First-principles data

PBE predicts that a (0001) slab of hexagonal LaCl$_{3}$ (4.3 Å slab) (remark: doubtful: it includes the strain energy of another functional's geometry) has a surface energy of 0.11 J m-2. HSE03 predicts that monoclinic SnSiO$_{4}$ in P2 has a calculated electronic band gap of 4.03 eV. PBEsol gives the (0001) surface of RhPd2 in P-3m1 (20.2 Å film) a surface energy of 1.69 J m-2. PBE gives the (110) surface of TiCoCu2 in Pmmm (8.7 Å film) (remark: doubtful) an electronic density of states near the Fermi level (within about 0.2 eV) of 0.871 states/eV per atom, a degree of spin polarisation around E$_{F}$ of -30.69 % and a maximum local spin moment of 1.133 μB. HSE06 gives Si substituting for Ga in a sheet of GaS (1 in 18) (remark: doubtful) an IP of 3.70 eV. HSE06@PBE gives a (0 0 1) slab of monoclinic Ag$_{2}$CO$_{3}$ (14.8 Å slab) a calculated electronic band gap of 2.18 eV. As measured, bulk Ag2CO3 (monoclinic, P21/m) has a band gap of 2.36 eV (powder, UV-vis diffuse reflectance). PET-OMat-S (machine-learned potential) predicts that a (1 0 1) slab of tetragonal ScAlN$_{2}$ in I4$_{1}$/amd (7.7 Å slab) has a surface energy of 1.55 J m-2. r2SCAN gives the neutral Ge$_{\mathrm{Si}}$ defect (next to 4 C) in trigonal GeSi$_{2}$C$_{2}$Sn in P3m1 (24 atoms/cell) an electronic density of states near the Fermi level (within about 0.4 eV) of 0.087 states/eV per atom. PBE predicts that the P$_{\mathrm{C}}$ defect in zinc-blende GeC in F$\bar{4}$3m (1 of 16 replaced) has an a-axis length of 4.659 Å, an average distance from the dopant site to its 4 nearest neighbors of 2.287 Å and a per-atom volume change ΔV/V$_{0}$ of 3.550 %. LDA gives MoTaO4 in P-421m an E$_{f}$ of -2.69 eV/atom. rev-vdW-DF2 predicts that a sheet of SnSb2Se2Te2 in R3m (1 layer) (remark: doubtful) has an electron affinity of 4.50 eV. PBE+D3(BJ) predicts that the neutral V$_{\mathrm{Li}}$ defect in rhombohedral LiHgP in R3m (+3% biaxial (111) strain, 24-atom supercell, elemental reference states) (remark: doubtful) has a defect formation enthalpy ΔH$_{f}$ of 1.90 eV. r2SCAN predicts that cubic CoAg$_{3}$ in Pm$\bar{3}$m (remark: not the ground state) has an electronic density of states near the Fermi level (within about 0.4 eV) of 1.276 states/eV per atom, a degree of spin polarisation around E$_{F}$ of -78.41 % and a maximum local spin moment of 2.018 μB. HSE06@PBE predicts that a sheet of beta-InSe in P63/mmc (1 layer) has a calculated electronic band gap of 2.29 eV. As measured, bulk InSe (P63/mmc) has a band gap of 1.28 eV. PET-OMat-S (machine-learned potential) predicts that tetragonal Fe$_{4}$Co$_{6}$AlGa in I4/mmm has an E$_{f}$ of -0.19 eV/atom. optB88-vdW gives the Te$_{\mathrm{As}}$ defect (site 6 of 6) in trigonal In$_{3}$Ga$_{2}$AlAs$_{6}$ in P3m1 (1 of 18 replaced) (remark: doubtful: it includes the strain energy of another functional's geometry) an energy of substitution of 0.52 eV. PBE gives InGa2BP4 in P3m1 an a-axis length of 3.789 Å and a c of 12.74 Å. PBE gives the Ta$_{\mathrm{Hf}}$ defect in hexagonal HfOs$_{2}$ in P6$_{3}$/mmc (1 of 12 replaced) an a-axis length of 5.202 Å, a c of 8.559 Å, an average distance from the dopant site to its 16 nearest neighbors of 3.070 Å and a per-atom volume change ΔV/V$_{0}$ of -0.390 %. PBE predicts that a (0 1 0) slab of orthorhombic Zn$_{2}$SSe in Pmc2$_{1}$ (13.7 Å slab) has an IP of 5.69 eV. mBJ predicts that GaInN2 in P3m1 has a calculated largest spacing between adjacent energy levels near the Fermi level of 1.557 eV and a calculated energy separation between the highest filled and lowest empty states of 1.557 eV. In experiments on In0.5Ga0.5N (alloy, wurtzite, P63mc), the band gap is 1.75 eV (film, 295 K, optical absorption). MACE-MPA-0 (machine-learned potential) predicts that BaSrTiSnO6 in Pmmm has an isotropic shear modulus μ (Hill approximation) of 88.22 GPa, a Hill-averaged Young's modulus of 220.9 GPa, a Γ-point frequency of the computational cell's topmost phonon branch of 705.5 cm⁻¹, a Poisson's ratio (Voigt–Reuss–Hill average) of 0.252, a v$_{L}$ (polycrystal) of 6.642 km/s and a transverse acoustic velocity v$_{T}$ in polycrystalline form of 3.824 km/s. MACE-MPA-0 (machine-learned potential) predicts that monoclinic MnRhP$_{4}$ in P2/m has an isotropic shear modulus μ (Hill approximation) of 109.1 GPa, a Hill-averaged Young's modulus of 270.5 GPa, a Poisson's ratio (Voigt–Reuss–Hill average) of 0.240, a v$_{L}$ (polycrystal) of 7.554 km/s, a transverse acoustic velocity v$_{T}$ in polycrystalline form of 4.420 km/s and a Debye temperature Θ$_{D}$ from the average sound velocity of 605.9 K. HSE03 gives the (110) surface of EuS in Fm-3m (12.1 Å film) a maximum local spin moment of 6.732 μB. MACE-MPA-0 (machine-learned potential) predicts that monoclinic Y$_{2}$Sc$_{3}$N$_{5}$ in C2/m has a V/N of 12.9 Å^3/atom.